Calculated properties

HSE06 run on lithium orthoniobate (Li3NbO4) (space group I-42m) finished: volume = 11.4 Å³ per atom; vs experiment: Li3NbO4 (C2/m): volume 9.39 Å³/atom (20 K, diffraction)
r²SCAN run on BaTa2O6 (space group P4/mmm) finished: volume = 14.2 Å³ per atom
r²SCAN run on YTOS (Y2Ti2O5S2) (space group I4/mmm) finished: formation energy = -3.20 eV per atom
r²SCAN run on PdGeF8 (space group C2) finished: formation energy = -1.92 eV per atom